| compound | symmetry | system | theory | remark | result | measured |
|---|---|---|---|---|---|---|
| Sc5Hf3Ni8 | Pm-3m | - | DFT (PBEsol) | - | bulk modulus B 135 GPa | - |
| AlSi5B23 | Cm | (110) surface | r²SCAN+rVV10 | may be polar | surface energy per unit area 2.57 J/m^2 | - |
| rhombohedral Sc2In3Ti6S16 (scandium indium titanium sulfide) | R3m | (11-26) face | r2SCAN meta-GGA | - | surface energy per unit area 0.49 J/m^2 | - |
| orthorhombic Sr2MoOS3 | Immm | - | r2SCAN meta-GGA | - | E_form -1.95 eV/atom | - |
| BaMg3O4 | Pmn21 | - | r2SCAN meta-GGA | - | density ρ 4.51 g/cm^3; formation energy with respect to competing phases 41 meV/atom; E_coh per atom 5.20 eV/atom | - |
| orthorhombic Ga2SiS5 | C2221 | - | r²SCAN+rVV10 | - | mean atomic volume 21.1 Å^3/atom | - |
| tetragonal Mn2RuSn intermetallic | I-4m2 | - | r2SCAN meta-GGA | - | E_form -0.20 eV/atom | - |
| AlPO4 | Cmcm | - | r2SCAN meta-GGA | - | G 103 GPa; Young's modulus 247 GPa | AlPO4 (berlinite, P3121): shear modulus 33 GPa (single crystal, 298 K, isotropic average) |
| triclinic CaNi5N4 (calcium nickel nitride) | P-1 | - | r2SCAN meta-GGA | - | density ρ 5.26 g/cm^3; formation energy with respect to competing phases 86 meV/atom; E_coh per atom 4.60 eV/atom; N(EF) 0.40 per eV per atom | - |
| tetragonal LiSrCuO2 (lithium strontium copper oxide) | I4/mmm | - | r2SCAN meta-GGA | - | mean atomic volume 14.2 Å^3/atom | - |
| orthorhombic FeIn2Si (iron indium silicide) | Cmcm | - | r2SCAN meta-GGA | - | max. atomic moment 1.63 μ_B; magnetisation μ0M 0.00 T; absolute DOS spin polarization at EF 0.00 %; magnetic energy difference ΔE = E_other − EFM (lowest-energy other order) -85 meV per magnetic atom | - |
| tetragonal NbCuSiSb | P4/nmm | - | r²SCAN+rVV10 | - | E_form -0.35 eV/atom | - |
| monoclinic GaV3O8 (gallium vanadium oxide) | Cm | - | r²SCAN+U | - | G 62 GPa; Young's modulus 164 GPa | - |
| tetragonal Zr2GeN4 | I-42d | - | the learned potential PET-MAD, at its own relaxed structure and not DFT's | - | equilibrium volume predicted by a machine-learned interatomic potential 12.93 Å^3/atom; MLIP formation energy (MLIP-relaxed structures) -1.173 eV/atom; formation energy with respect to competing phases, with relaxations and energies from the same ML interatomic potential 95 meV/atom | - |
| CsNiO2 | I-42d | - | r2SCAN meta-GGA | - | bulk modulus B 69 GPa | - |
| Bi2Cd2Mn3In4Te8 | Pmm2 | - | r²SCAN+rVV10 | - | total magnetic moment per atom 0.26 μB/atom | - |
| monoclinic MnInO(AsO4) | Cc | - | r²SCAN+U+rVV10 | - | mean atomic volume 13.0 Å^3/atom | - |
| orthorhombic HfTi5Cr6Ge6 (hafnium titanium chromium germanide) | Amm2 | - | r2SCAN meta-GGA | - | E_form -0.44 eV/atom | - |
| orthorhombic lanthanum(III) telluride (La2Te3) | Pnma | spin-paired calculation | r²SCAN+rVV10 | - | calculated smallest direct band-gap energy Eg,dir 0.37 eV | La2Te3 (I-43d): band gap 1.4 eV |
| tetragonal MgFe2Ir4Al intermetallic | I41/amd | - | r2SCAN meta-GGA | - | bulk modulus B 233 GPa | - |
| orthorhombic TaSi (tantalum silicide) | Pnma | - | r2SCAN meta-GGA | - | calculated band-gap energy 0.00 eV | - |
| monoclinic NH4Mo2F13 | C2 | - | r²SCAN+rVV10 | - | total magnetic moment per atom 0.00 μB/atom | - |
| Ni9Al17O34 | C2/m | - | r²SCAN+U | - | E_form -2.65 eV/atom | - |
| orthorhombic Sr2MgO2(SO4) | Pmma | - | r2SCAN meta-GGA | - | density ρ 4.20 g/cm^3 | - |
| Nb2VCrAs4 | P2/m | (100) surface | r2SCAN meta-GGA | - | surface energy per unit area 1.25 J/m^2 | - |
| orthorhombic ZrSnF6 (zirconium tin fluoride) | Cmce | spin-paired calculation | r²SCAN+rVV10 | - | mean atomic volume 13.8 Å^3/atom | ZrSnF6 (P2/c): volume 13.83 Å³/atom (295 K, diffraction) |
| monoclinic Nb2WO5I6 | C2 | (001) face | r²SCAN+D4 | - | surface energy per unit area 0.25 J/m^2 | - |
| BaTiP2 | C2/m | - | r2SCAN meta-GGA | - | E_form -1.04 eV/atom | - |
| hexagonal MnPtGa | P63/mmc | - | r2SCAN meta-GGA | - | E_form -0.66 eV/atom | - |
| orthorhombic Mn3FeSi6 (manganese iron silicide) | Pcc2 | j: 0.5, double counting: fixed, bands: pbesol, kelvin: 600 | PBEsol+DMFT at 600 K with J = 0.5 eV and a fixed double counting, paramagnetic | - | gap in the paramagnetic DMFT spectral function 0.0 eV; m*/m_band (DMFT) 1.90; γ_DMFT per f.u. 57.2 mJ/(mol K²); maximum single-axis long-lived local moment of the paramagnetic phase from DMFT 1.17 μ_B; largest instantaneous local magnetic moment along one axis from DMFT 2.03 μ_B | - |
| rhombohedral Cs3Au3Bi2 intermetallic | R-3m | - | r2SCAN meta-GGA | - | total magnetic moment per atom 0.00 μB/atom | - |
| monoclinic IrAsS3 | P21 | - | r²SCAN+rVV10 | - | E_form -0.39 eV/atom | - |